DFT results

When a (10-13)-oriented wurtzite InSb surface is calculated with r2SCAN+rVV10, the surface energy σ is 0.6 J m⁻². We ran r²SCAN on Na7Ti13O26 (P-1) and found that its atomic volume is 12 Å³ per atom. When Ba3Fe2O5 (Immm) (element: Fe) is calculated with PBEsol+U+V, the mean linear-response U is 6.99 eV, the average intersite interaction V with the ligands from linear-response theory is 1.12 eV and the d-projected weight at the valence-band maximum (VBM) within PBEsol+U+V is 19 %. We ran Meep, on r2SCAN with the gap of HSE06 on hetaerolite (ZnMn2O4) (gap: HSE06) and found that its mask's best-focus shift between two pitches is 15.2 nm and its dense L/S contrast of the mask is 99.7 %. When CsDyBeTe3 (Cmcm) is calculated with r2SCAN+rVV10, the atomic volume is 34 Å³ per atom. We ran r2SCAN+U on SrBiFeTiO6 (R3) and found that its modulus of rigidity (G) is 66 GPa and its tensile modulus is 167 GPa. When beta-Ta (P4_2/mnm) is calculated with r²SCAN, the room-temperature resistivity is 199 μΩ·cm. Experiment gives Ta (P42/mnm) a resistivity of 173 μΩ cm (film, 295 K). When Th7Ir3 (P6_3mc) is calculated with r²SCAN, the ħω_p (r²SCAN) is 1.99 eV, the r2SCAN resistivity of a square wire of width 8 nm at 300 K is 280.0 μΩ·cm, the ρph(77 K) from Ziman's formula with r2SCAN is 59.85 μΩ·cm, the τ_Drude (300 K, r2SCAN) is 4.7 fs, the temperature coefficient of the phonon-limited resistivity at 300 K in r2SCAN is 0.339 % per K and the maximum-to-minimum directional resistivity ratio is 1.15. We ran r2SCAN+rVV10, from the optical spectrum on TlSn2Se3 (Immm) and found that its conduction-electron plasma energy is 4.23 eV. We ran phonons alone in r2SCAN, at 300 K on V3AlC2 (P6_3/mmc) and found that its electron λ_mfp (300 K, r2SCAN, any SOC correction applied) is 6.9 nm and its resistivity due to phonon scattering at 300 K, calculated with the r2SCAN functional and any correction for spin-orbit interaction is 23.46 μΩ·cm. When Ga4SnO8 (C2/m) is calculated with HSE, the phonon thermal conductivity in the direction of highest conductivity at 300 K from HSE06 Boltzmann transport calculations is 19.43 W/m·K and the increase in lattice thermal conductivity on isotopic purification at 300 K (HSE06) is 1.34 %. We ran Boltzmann equation in the hybrid HSE06 on SnGe2Si (I-42d) and found that its relative coherence contribution to the lattice thermal conductivity at 300 K (BTE, HSE06) is 0.56 %, its lattice thermal conductivity anisotropy ratio κ_max/κ_min at 300 K (BTE, HSE06) is 1.16, its lowest principal lattice thermal conductivity (LTC) at 300 K from an HSE06 phonon BTE calculation is 27.12 W/m·K, its HSE06-BTE average phonon linewidth normalized by frequency at 300 K is 0.25 % and its HSE06 lattice thermal conductivity κ_lat at 300 K, averaged over x, y and z is 29.9 W/m·K. We ran HSE06+D3 on Sc2CI2 (R-3m) and found that its theoretical minimum direct band gap is 1.84 eV, its theoretical E_gap with SO coupling is 0.18 eV, its ρ is 5.42 g/cc and its energy above the convex hull of competing phases is -2 meV atom⁻¹. When CsCl-type ZrCo is calculated with r²SCAN, the B0 is 133 GPa. In experiments on ZrCo (Pm-3m), the bulk modulus is 140 GPa (polycrystal, 296 K, ultrasonic). We ran HSE06, on the structure from r2SCAN on Rb2TeF7 (C2/c) and found that its ion-clamped dielectric constant from the HSE06 hybrid functional is 2.26. When a (0001)-oriented In2Se surface (P-3m1) is calculated with r2SCAN+rVV10, the surface energy σ is 0.4 J m⁻². We ran r2SCAN+rVV10 on Cs3Sn2I7 (I4/mmm) and found that its energy of the next band above the CBM at the same k-point, relative to the CBM is 0.04 eV, its smallest energy separation to the next band among states near the valence band maximum is 0.27 eV, its minimum eigenvalue of the hole effective-mass tensor is 0.09 mₑ, its energy separation between the VBM and the opposite-spin valence band edge is 0.00 eV and its vertical energy spacing from the valence band edge to the next band below is 0.29 eV. When Cd3BeS4 (I-42m) is calculated with r2SCAN+rVV10, the atomic volume is 22 Å³ per atom. When Ti4SiN2 (Cmcm) is calculated with GGA-PBEsol, the ΔHf is -1.4 eV/atom. We ran r²SCAN on Ba4GaO (Cmcm) and found that its B0 is 15 GPa. When ordered Mg0.25Zn0.75Se (I-42m) is calculated with r²SCAN, the r2SCAN high-frequency relative permittivity is 5.76. When Fe2Pt (I4/mmm) is calculated with r²SCAN, the modulus of rigidity (G) is 38 GPa and the tensile modulus is 108 GPa. When the (110) surface of Ni3RhZn4 (Pmmm) (no spin) is calculated with r²SCAN, the surface energy σ is 2.0 J m⁻². We ran r²SCAN on PrAgSb2 (P4/nmm) and found that its modulus of rigidity (G) is 35 GPa and its tensile modulus is 89 GPa. When Sb3AsS6 (Pmn21) (start: r²SCAN) is calculated with G₀W₀@r2SCAN, the minimum direct gap from r²SCAN-based G₀W₀ is 1.65 eV and the energy difference between the lowest direct and fundamental quasiparticle gaps (G₀W₀, r²SCAN starting point) is 0.01 eV. When CaBi2Se4 (R-3m) is calculated with a photodiode's simulation (drift-diffusion, with HSE06's gap and carriers and r2SCAN+rVV10's spectrum), the photodiode 3 dB bandwidth is 6.27 GHz, the η × f_3dB is 6.17 GHz, the saturation photocurrent density is 1417.5 A/cm² and the QE at 850 nm is 98 %. When Mg4Zr3 (R-3m) is calculated with r²SCAN, the total magnetic moment per atom is 0.0 μB/atom. When CaAu2S2 (I4_1/amd) is calculated with HSE, the ΔHf is -0.9 eV/atom. When a (041)-oriented Zn3In2Te6 surface (C2) is calculated with r2SCAN+rVV10, the surface energy σ is 0.5 J m⁻². When CuGaSnSe4 (I-4) is calculated with HSE, the theoretical minimum direct band gap is 1.42 eV and the theoretical E_gap with SO coupling is 1.33 eV. As measured, CuGaSnSe4 (tetragonal) has a band gap of 1.42 eV. When VMn2Ge3 (Cmmm) is calculated with r²SCAN, the ΔHf is -0.1 eV/atom. We ran r2SCAN+rVV10 on a (121)-oriented AgZn2AlSe4 surface (I-4) and found that its surface energy σ is 0.6 J m⁻².